Rb2ReCl6 (Fm-3m): theory against experiment

Lattice constant a: expt.: 9.868 Å (5 K, powder X-ray diffraction); 9.97 Å (K2PtCl6 type); 9.974 Å (290 K, powder X-ray diffraction) | calculated: r2SCAN 10.02 Å